TiWGe2Si2 in F222, (110) surface, 4.1 Å film; DFT-PBE (remark: doubtful: it includes the strain energy of another functional's geometry); surface energy per unit area 1.65 J m⁻²
ScCu3In2O6(0 1 0) in No. 12, 14.8 Å thick film; DFT-PBEsol; computed electronic band gap 0.68 eV
RuAl in R-3m, Ge substituting for Al, under -1.5% of biaxial strain in the (111) plane, 1 in 16; DFT-PBE; mean density of states in a window of roughly ±0.4 eV centred on EF 0.681 states/eV per atom
NbBSi2(11-20) in No. 160, 6.2 Å thick film; DFT-PBEsol; surface energy per unit area 1.47 J m⁻²
BaLiAgGeSe4 in No. 82, neutral point defect Se_{Ge}, 32-atom cell, μi = μi(pure element); DFT (r2SCAN); E_f 2.69 eV
LaMn2Si2(1 0 1) in No. 139, 11.3 Å thick film; revPBE (remark: doubtful: it includes the strain energy of another functional's geometry); surface energy per unit area 1.58 J m⁻²
ordered Mg0.5Zn0.5O(0 1 0) in No. 12, 4.5 Å thick film; rigid-ion Morse (force field); surface energy per unit area 2.02 J m⁻²
ordered Hf0.5Zr0.5N(0 0 1) in No. 141, 9.1 Å thick film; DFT-PBEsol; workfunction 2.19 eV
MnZn4Se5(11-20) in No. 160, 8.2 Å thick film; AM05 (remark: doubtful: it includes the strain energy of another functional's geometry); surface energy per unit area 0.42 J m⁻²
InScO3 in No. 12; PW91; E_f -2.54 eV per atom
Nb2CO in No. 166, neutral point defect v_{Nb}, 28-atom cell, μi = μi(pure element); DFT (LDA) (remark: doubtful: it includes the strain energy of another functional's geometry); E_f 1.00 eV
wurtzite SiGe in P63mc; GFN1-xTB (tight binding); V/N 23.2 A^3/atom
B2 CsCl, point defect I_{Cl}, on 1 of 16 sublattice sites; DFT-PBEsol; energy of substitution 0.85 eV
Cs5Sr2Sb3(1 0 0) in No. 139, 11.7 Å thick film; DFT (r2SCAN); computed electronic band gap 0.38 eV
ordered Ta2Se0.5S0.5, point defect Br_{S} in a sheet, on 1 of 4 sublattice sites; DFT-PBE (remark: doubtful); workfunction 3.69 eV
Ti2CoPtSi2 in P21/m, (010) surface, 5.6 Å film; DFT-PBEsol; mean distance to the closest neighbouring atom 2.387 angstrom; distance between the top and bottom atomic planes of the slab 4.210 angstrom; shortest nearest-neighbor distance 2.258 angstrom
GaInO3 in R3c, Pb substituting for In, 25% Pb; HSEsol (remark: doubtful); computed widest band gap in the vicinity of the Fermi level 0.797 eV; total spin moment per cell 0.919 μB; vs observed: undoped GaInO3 (β-Ga2O3 type, C2/m): band gap = 3.3 eV (approximate)
FePS3 in No. 12, 2D slab, 2 layers thick; rev-vdW-DF2; cleavage energy Ecl 0.33 J m⁻²
HfSnS4(1 1 0) in No. 74, 10.3 Å thick film; PBE0@PBE; valence band maximum below the vacuum level 7.23 eV
ZnO in P42/mnm, (100) surface, 11.0 Å film; DFT (r2SCAN); surface energy per unit area 0.77 J m⁻²
1T-PtSe2 in No. 164, 2D slab, 3 layers thick; PBE+D3(BJ); cleavage energy Ecl 0.74 J m⁻²
Ta2WMoP4 in Amm2, As substituting for P (next to 1 Mo, 4 Ta and 1 W), 1 in 12; DFT (r2SCAN); mean density of states in a window of roughly ±0.4 eV centred on EF 0.323 states/eV per atom
GaS in No. 166, 2D slab, 4 layers thick; hybrid DFT (HSE06); EA 3.61 eV
LaB6 in No. 221, point defect Hf_{La}, on 1 of 4 sublattice sites; DFT (r2SCAN); cell length a 4.135 angstrom; relative change in mean atomic volume -1.269 %
CoSi, film, in (110) orientation,, t ≈ 10 Å, outermost Co atoms replaced with Pd; DFT-PBE; workfunction 4.94 eV
rock-salt PbTe in Fm-3m, (001) surface, 9.8 Å film; DFT-PBE; valence band maximum below the vacuum level 4.59 eV; vs observed: PbTe (Fm-3m): ionisation energy = 5 eV (photoemission threshold)
TiHfCN in R3m; DFT-PBE; E_f -1.32 eV per atom
CuPt in No. 123; DFT-PBEsol; average Fermi velocity 4.004 10⁵ m/s
BaSrHfTaO6 in No. 216, point defect Cr_{Ta}, on 1 of 4 sublattice sites; DFT-PBE; total spin moment per cell 2.653 μB; largest atomic spin magnetic moment 2.589 μB
α-AgGaO2(11-20) in No. 166, 4.5 Å thick film; DFT (LDA) (remark: doubtful: it includes the strain energy of another functional's geometry); surface energy per unit area 1.33 J m⁻²
MgPbO2 in P4mm, neutral Mg vacancy (site 3 of 3), 24-atom cell, from the pure elements; PET-MAD-S 1.6 (machine-learned potential) (remark: doubtful: it includes the strain energy of another functional's geometry); E_f 7.40 eV
GeS(11-20) in No. 160, 7.5 Å thick film; DFT-PBEsol; valence band maximum below the vacuum level 4.88 eV; vs observed: GeS (orthorhombic (GeS-type, Pnma)): ionisation energy = 5.7 eV (photoemission)